First-principles data

When gamma′-AlNi<sub>3</sub> (No. 221) (+3.6% equibiaxial strain in (110), other strain components zero) is calculated with PBEsol, the softest optical mode frequency at q = 0 (negative if unstable) is 182.0 1/cm.

When Y<sub>2</sub>SH<sub>4</sub> (No. 166) is calculated with r2SCAN, the static dielectric constant is 16.1.

We ran rVV10 on Ti<sub>2</sub>SSe<sub>3</sub> (No. 2) and found that its ΔH<sub>f</sub> is -1.16 eV per atom.

We ran r2SCAN on AgScZr2 (P4mm) and found that its in-plane ρλ product is 11.78 10⁻¹⁶ Ω m² and its ρλ figure of merit for c-axis transport is 14.02 10⁻¹⁶ Ω m².

We ran r2SCAN on Sc<sub>4</sub>PSb<sub>3</sub> (No. 65) and found that its Debye temperature from elastic constants is 344.3 K.

When CdMgTe<sub>2</sub> (No. 122) is calculated with r2SCAN, the B<sub>0</sub> is 39 GPa.

When TlK<sub>2</sub>Cl<sub>3</sub> (No. 71) is calculated with LDA, the softest optical mode frequency at q = 0 (negative if unstable) is 48.41 1/cm.

When PdFr<sub>2</sub>H<sub>6</sub> (No. 225) (at 3 GPa) is calculated with PBEsol, the softest optical mode frequency at q = 0 (negative if unstable) is 55.31 1/cm, the average high-frequency dielectric constant is 3.383, the long-wavelength index of refraction (isotropic average) is 1.839 and the extraordinary minus ordinary refractive index is 0.000.

We ran PBEsol on Y<sub>3</sub>CuN<sub>2</sub>S<sub>2</sub> (No. 115) (remark: doubtful) and found that its static dielectric constant is 12.6.

When CaMn2P2 (P-3m1) is calculated with PET-OMat-S (machine-learned potential) (remark: without LO-TO splitting), the ω<sub>max</sub>(Γ) is 372 1/cm.

When ScCdNi4 (F-43m) is calculated with MACE-MPA-0 (machine-learned potential), the ΔH<sub>f</sub> is -0.36 eV per atom.

When Al<sub>3</sub>Ga<sub>2</sub>CuY<sub>3</sub> (No. 189) is calculated with PET-OMAD-S (machine-learned potential), the volume per atom is 19.3 A^3/atom.

We ran PBEsol on CuK<sub>4</sub>TlO<sub>2</sub>S (No. 123) and found that its softest optical mode frequency at q = 0 (negative if unstable) is -44.45 1/cm.

We ran PBEsol on SnLaAl (No. 129) and found that its B<sub>0</sub> is 61 GPa.

We ran SevenNet-0 (machine-learned potential) on Al<sub>4</sub>RuNbTi<sub>2</sub> (No. 47) (remark: doubtful: it relaxed to a cell whose proportions differ from the given one's by over 8%) and found that its softest optical mode frequency at q = 0 (negative if unstable) is 72.86 1/cm.

When Zr6CoSe2 (P-62m) is calculated with r2SCAN, the volume per atom is 19.4 A^3/atom.

In experiments on unstrained ZnS (P63mc), a = 3.823 Å (298 K, powder X-ray diffraction). In experiments on unstrained ZnS (wurtzite 2H, P63mc), the density is 4.09 g/cm³ (X-ray density). We ran r2SCAN on wurtzite ZnS (uniaxial [1-100] strain of -1.5%) and found that its lattice parameter along the a axis is 3.768 Å, its c is 6.258 Å, its density ρ is 4.161 g/cm^3, its average distance from each atom to its closest neighbor is 2.326 Å, its min. S–1NN distance is 2.326 Å and its longest center-to-vertex distance in the S coordination polyhedron is 2.333 Å.

When AlGaScN<sub>3</sub> (No. 156) is calculated with OFR2, the average electron effective mass is 0.49 mₑ.

When Mo<sub>5</sub>Ti<sub>2</sub>Nb (No. 139) is calculated with r2SCAN, the volume per atom is 15.9 A^3/atom.

When Ga<sub>2</sub>Au<sub>2</sub>ScBa (No. 164) is calculated with PBEsol, the B<sub>0</sub> is 72 GPa.

In the lab, unstrained Cu3AsS4 (Pmn21) shows a band gap of 1.24 eV. We ran HSE12s on enargite (Cu<sub>3</sub>AsS<sub>4</sub>) (+1% equibiaxial strain in (100), other strain components zero) and found that its theoretical electronic band gap is 1.65 eV.

When SnInAg (No. 26) is calculated with rev-vdW-DF2 (remark: doubtful: it includes the strain energy of another functional's geometry), the ΔH<sub>f</sub> is 0.01 eV per atom.

When SnTi<sub>2</sub>Se<sub>6</sub> (No. 164) is calculated with r2SCAN+D3(BJ) (remark: doubtful: the gap is so narrow that the bands may be crossed or inverted), the theoretical electronic band gap is 0.02 eV.

We ran PET-OMat-S (machine-learned potential) on TaW5 (Cmmm) (remark: without LO-TO splitting) and found that its ω<sub>max</sub>(Γ) is 210 1/cm.